{"formula": "monoclinic TeOS", "sg": "No. 11", "xc": "HSE06+D3(BJ)", "volume [Å³/atom]": 17.6}
{"formula": "PbMg4Te2Se3", "sg": "Cm", "xc": "PET-MAD-S 1.6 (machine-learned potential)", "volume [Å³/atom]": 31.0}
{"formula": "orthorhombic TaWNi", "sg": "No. 46", "xc": "DFT (r2SCAN)", "volume [Å³/atom]": 14.7}
{"formula": "trigonal GaAlAsN", "sg": "No. 156", "xc": "DFT-LDA", "volume [Å³/atom]": 16.2}
{"formula": "trigonal CsNaSeF6", "sg": "No. 149", "case": "biaxial ε_∥ = +1%, (0001) plane", "xc": "DFT (PBEsol)", "volume [Å³/atom]": 20.4}
{"formula": "4H-Ge", "sg": "P63/mmc", "case": "-1.6% uniaxial strain along [11-20]", "lab value": "unstrained Ge (Fd-3m): volume 22.63 Å³/atom (298 K, diffraction)", "xc": "PET-OMat-S (machine-learned potential)", "volume [Å³/atom]": 23.7}
{"formula": "rhombohedral Sc2YAlO6", "sg": "No. 148", "xc": "DFT (r2SCAN)", "volume [Å³/atom]": 11.8}
{"formula": "triclinic ordered Mg0.5Hg0.5SnAs1.5P0.5", "sg": "No. 1", "case": "biaxial ε_∥ = +2.25%, (001) plane", "xc": "vdW-DF2", "volume [Å³/atom]": 31.3}
{"formula": "trigonal ScAgS2", "sg": "No. 164", "xc": "DFT (PBEsol)", "volume [Å³/atom]": 18.3}
{"formula": "tetragonal Mn3NiN (manganese nickel nitride)", "sg": "No. 115", "lab value": "Mn3NiN (Pm-3m): volume 11.74 Å³/atom (diffraction)", "xc": "hybrid DFT (HSE06)", "volume [Å³/atom]": 12.6}
{"formula": "NaTaSe2", "sg": "P-6m2", "xc": "SCAN", "volume [Å³/atom]": 20.1}
{"formula": "cubic MgZrCo4", "sg": "No. 216", "xc": "DFT (PBEsol)", "volume [Å³/atom]": 12.8}
{"formula": "tetragonal Nb3Rh", "sg": "No. 123", "lab value": "Nb3Rh (Pm-3n): volume 16.73 Å³/atom (diffraction)", "xc": "DFT (PBEsol)", "volume [Å³/atom]": 16.4}
{"formula": "rhombohedral MgPb4S5", "sg": "No. 166", "xc": "DFT (r2SCAN)", "volume [Å³/atom]": 24.8}
{"formula": "trigonal InAl2NAs2", "sg": "No. 156", "case": "biaxial ε_∥ = +1.5%, (0001) plane", "xc": "PBEsol+D3(BJ)", "volume [Å³/atom]": 20.0}
{"formula": "TeSe2", "sg": "C2/m", "xc": "optB86b-vdW", "remark": "doubtful: it relaxed to a cell whose proportions differ from the given one's by over 8%", "volume [Å³/atom]": 26.9}
{"formula": "ScRhS", "sg": "F-43m", "xc": "DFT (PBEsol)", "volume [Å³/atom]": 16.7}
{"formula": "tetragonal AuAlI4", "sg": "No. 82", "xc": "DFT (PBEsol)", "volume [Å³/atom]": 37.4}
{"formula": "tetragonal Sc3AgAl2", "sg": "No. 123", "xc": "DFT (PBEsol)", "volume [Å³/atom]": 19.1}
{"formula": "rhombohedral ordered GeS0.8Te0.2", "sg": "No. 166", "xc": "r2SCAN+rVV10", "volume [Å³/atom]": 20.7}
{"formula": "orthorhombic TaTiSi4", "sg": "No. 38", "xc": "TM", "volume [Å³/atom]": 14.2}
{"formula": "orthorhombic Na2PbSb2", "sg": "No. 72", "xc": "HISS", "volume [Å³/atom]": 35.3}
{"formula": "hexagonal SrMgAl4", "sg": "No. 191", "case": "under uniaxial strain of +1% in the [11-20] direction", "xc": "DFT (PBEsol)", "remark": "doubtful: the k-mesh, or the interpolation on it, may be too coarse", "volume [Å³/atom]": 22.0}
{"formula": "tetragonal NbAu3", "sg": "No. 123", "xc": "DFT (PBEsol)", "volume [Å³/atom]": 17.0}
{"formula": "trigonal Ga2AlPAs2", "sg": "No. 156", "case": "biaxial ε_∥ = +0.75%, (0001) plane", "xc": "OFR2", "volume [Å³/atom]": 21.9}
{"formula": "rhombohedral CsInO2", "sg": "No. 166", "xc": "DFT (r2SCAN)", "volume [Å³/atom]": 17.0}
{"formula": "Ta2MnVPt4", "sg": "Cmmm", "xc": "DFT (PBEsol)", "volume [Å³/atom]": 14.8}
{"formula": "monoclinic ordered In0.25Ga0.5Al0.25Sb0.25P0.75", "sg": "No. 6", "xc": "DFT (PBEsol)", "volume [Å³/atom]": 23.3}
{"formula": "CeCoGe3", "sg": "I4mm", "lab value": "volume 18.34 Å³/atom (diffraction)", "xc": "DFT-LDA", "volume [Å³/atom]": 17.1}
{"formula": "cubic Nb3Pd", "sg": "No. 223", "xc": "optPBE-vdW", "volume [Å³/atom]": 17.6}
{"formula": "orthorhombic ordered Si0.5Ge0.25Sn0.25", "sg": "No. 42", "xc": "OFR2", "volume [Å³/atom]": 25.2}
{"formula": "Nb4Mn", "sg": "I4/m", "case": "+2% biaxial strain in the (001) plane", "xc": "DFT (r2SCAN)", "volume [Å³/atom]": 16.9}